{"formula": "TiBa2GeO6", "sg": "P4/mmm", "xc": "DFT-r2SCAN", "mean electron mass [electron masses]": 0.39}
{"formula": "C6H6I2N2O", "sg": "P-1", "xc": "DFT (LDA)", "remark": "doubtful: it includes the strain energy of another functional's geometry", "energy of formation [eV per atom]": -0.35}
{"formula": "Sc2V2AsP3O16", "sg": "Cm", "case": "spins alternating (001) planes", "xc": "DFT-r2SCAN", "density [g/cm³]": 3.716, "mean distance to the nearest neighbour [Å]": 1.640}
{"formula": "BeCd4Se3Te2", "sg": "Imm2", "xc": "DFT-PBEsol", "volume [Å³ per atom]": 28.0}
{"formula": "C10H5ClSe3", "sg": "P-1", "xc": "HSE06+D3", "volume [Å³ per atom]": 14.9}
{"formula": "C7H9NO2S", "sg": "P1", "case": "at 2 GPa", "xc": "HSE06+D3", "lattice constant a [Å]": 4.841, "lattice constant b [Å]": 8.000, "lattice constant c [Å]": 9.486, "density [g/cm³]": 1.649, "mean distance to the nearest neighbour [Å]": 1.155, "shortest distance from N to its first shell of neighbours [Å]": 1.015, "experiment": "C7H9NO2S (P1): a = 5.156, b = 8.325, c = 9.858 Å (single crystal, 295 K, single-crystal X-ray diffraction, on the paper's own axes)"}
{"formula": "HNiS2", "sg": "Pmn2_1", "xc": "BEEF-vdW", "reflectance at 589 nm [%]": 45.19, "refractive index at 589 nm": 2.640, "extinction coefficient at 589 nm": 2.453, "refractive index at 193 nm": 1.614, "extinction coefficient at 193 nm": 0.880}
{"formula": "Ag4Mo", "sg": "I4/mmm", "xc": "r2SCAN+SOC", "remark": "doubtful: it includes the strain energy of another functional's geometry", "energy of formation [eV per atom]": 0.26}